DFT results

We ran EV93 on CdAl2SeTe3 [P1] (remark: doubtful) and found that its hole effective mass (harmonic mean over directions) is 0.453 mₑ.
We ran r2SCAN meta-GGA on In3Ga2As4Sb [R3m] (at 1.5 GPa) (remark: without LO-TO splitting) and found that its highest Γ-point phonon frequency is 257 cm⁻¹.
We ran DFT (PBEsol) on silicon diselenide [Cc] and found that its cell volume per atom is 26.9 Å3/atom. As measured, SiSe2 (Ibam) has a volume of 28.25 Å³/atom (diffraction).
When Ga3AlPSb3 [Pmm2] is calculated with PET-OMAD-S (machine-learned potential) (remark: without LO-TO splitting), the highest Γ-point phonon frequency is 370 cm⁻¹.